Calculated properties

| crystal | symmetry | case | method | remark | result | experimental value |
|---|---|---|---|---|---|---|
| orthorhombic ScLa3O6 | #38 | (010) facet, 18.7 Å thin film | r2SCAN+D3(BJ) | - | electron affinity 1.4 eV | - |
| PtPdV6Si2Ge2 | Pm | - | DFT (r2SCAN) | - | average distance between Si and its 10 nearest neighbours 2.613 Å; average distance between Ge and its 10 nearest neighbours 2.622 Å | - |
| monoclinic HfTe3 | #11 | vanadium atom occupying a Hf lattice site, 1-in-8 replacement | r2SCAN+rVV10 | doubtful | total magnetic moment per cell 0.877 Bohr magnetons | - |
| ZrS | P4/nmm | Ti substituting for Zr, 1 in 16 | HISS | - | density of electronic states g(E) within roughly 0.4 eV on either side of the Fermi level 0.438 states/eV per atom | - |
| monoclinic SnGe5Se3TeS2 | #8 | - | DFT (r2SCAN) | doubtful: it includes the strain energy of another functional's geometry | ΔE_mix vs. Cm SnGe5Se3Te3 and Cm SnGe5Se3S3 0.422 meV per atom | - |
| body-centered tetragonal Sn | #139 | - | DFT (PBEsol) | - | atomic volume 26 Å^3/atom | volume = 29.51 Å³/atom (diffraction) |
| orthorhombic Sn2MnSbO8 | #65 | neutral Sn vacancy, vs. pure elements, 24 atoms/cell | BLYP | doubtful: it includes the strain energy of another functional's geometry | defect formation energy 4.6 eV | - |
| hexagonal CoRu4Mo | #187 | (11-20) facet, 8.1 Å thin film | PET-OMat-S (machine-learned potential) | - | surface energy σ 2.8 J/m2 | - |
| hexagonal NiPdGe | #189 | - | MACE-MPA-0 (machine-learned potential) | - | formation enthalpy -0.4 eV atom⁻¹ | - |
| trigonal Y2Ge | #157 | As atom occupying a Ge lattice site (site 2 of 2), 1-in-9 replacement | DFT (r2SCAN) | - | density of electronic states g(E) within roughly 0.4 eV on either side of the Fermi level 1.092 states/eV per atom | - |
| monoclinic GaIn6As5Sb2 | #8 | Hf atom occupying an In lattice site (site 1 of 6), 1-in-18 replacement | rev-vdW-DF2 | - | calculated gap between the highest occupied and lowest unoccupied levels 0.000 eV | - |
| orthorhombic AuScO3 | #65 | - | hybrid DFT (HSE06) | - | calculated largest energy gap near the Fermi level 2.352 eV; calculated gap between the highest occupied and lowest unoccupied levels 2.352 eV | - |
| tetragonal GaIr4Sc5 | #123 | - | PET-OMAD-S (machine-learned potential) | - | lowest optical-branch frequency at the BZ center (negative for an imaginary mode) 54.97 cm-1 | - |
| rhombohedral AgMgCl3 | #148 | - | DFT (PBEsol) | - | calculated largest energy gap near the Fermi level 2.907 eV; calculated gap between the highest occupied and lowest unoccupied levels 2.907 eV | - |
| hexagonal CdKCO3F | #188 | Ba atom occupying a K lattice site, 1-in-6 replacement | r2SCAN+SOC | - | substitution energy E_sub -0.9 eV | - |
| LiLaGe2 | Pnma | - | DFT (PBEsol) | - | atomic volume 21 Å^3/atom | volume = 21.35 Å³/atom (200 K, diffraction) |
| monoclinic VRb2F2Cl4 | #12 | (110) facet, 22.4 Å thin film | hybrid DFT (HSE06) | - | ionisation energy 7.6 eV | - |
| triclinic Mo4TaSe10 | #1 | - | r2SCAN+D3(BJ) | - | atomic volume 21 Å^3/atom | - |
| rhombohedral ordered Cd0.25Zn0.75Se0.5Te0.5 | #160 | (11-20) facet, 6.3 Å thin film | DFT (PBEsol) | - | ionisation energy 5.4 eV | - |
| monoclinic GaAlMg2S5 | #12 | - | revTPSS | doubtful: it includes the strain energy of another functional's geometry | formation enthalpy -1.2 eV atom⁻¹ | - |
| tetragonal Ga2Ru2YB | #123 | neutral Ga vacancy, vs. pure elements, 24 atoms/cell | DFT (r2SCAN) | - | defect formation energy 2.5 eV | - |
| Au12AgZn3 | P4/mmm | neutral Au vacancy (site 4 of 5), 32-atom cell, from the pure elements | hybrid DFT (HSE06) | doubtful: it includes the strain energy of another functional's geometry | defect formation energy 0.6 eV | - |
| monoclinic In3Pd7 | #12 | - | DFT (PBEsol) | without LO-TO splitting | highest Γ-point phonon frequency 208 cm-1 | - |
| tetragonal Y2Be2SiO7 | #113 | (100) facet, 7.3 Å thin film | hybrid DFT (HSE06) | - | calculated bandgap energy 5.5 eV | - |
| rhombohedral Cu4Ag3 | #166 | (11-20) facet, 4.1 Å thin film | DFT (r2SCAN) | doubtful: the k-mesh, or the interpolation on it, may be too coarse | density of electronic states g(E) within roughly 0.2 eV on either side of the Fermi level 0.253 states/eV per atom | - |
| rhombohedral AlN | #160 | As atom occupying a N lattice site (site 2 of 5), 1-in-35 replacement | hybrid DFT (HSE06) | - | unit cell dimension a 3.117 Å; cell length c 37.92 Å; average distance from the impurity site to the 4 nearest atoms 2.244 Å; change in average atomic volume 2.341 % | - |
| orthorhombic ZnCdMgS3 | #44 | (100) facet, 7.9 Å thin film | LDA+U | - | electron affinity 4.2 eV | - |
| tetragonal ScLiF4 | #88 | (001) facet, 7.5 Å thin film | HSE12s | - | ionisation energy 11.4 eV | - |
| GaSe | - | Cl atom occupying a Se lattice site in a sheet, 1-in-18 replacement | DFT (r2SCAN) | - | unit cell dimension a 3.781 Å; thickness between the outermost atoms 4.779 Å; average distance from the impurity site to the 3 nearest atoms 2.538 Å; per-atom area change ΔA/A0 0.617 % | - |
| tetragonal AgKSe | #129 | neutral K vacancy, vs. pure elements, 24 atoms/cell | DFT (r2SCAN) | - | defect formation energy 2.5 eV | - |
| tetragonal Cu2PSe4 | #121 | (101) facet, 14.5 Å thin film | MS-B86bl | - | density of electronic states g(E) within roughly 0.2 eV on either side of the Fermi level 0.848 states/eV per atom | - |
| tetragonal NiCaCN | #129 | - | hybrid DFT (HSE06) | - | density of electronic states g(E) within roughly 0.2 eV on either side of the Fermi level 0.207 states/eV per atom | - |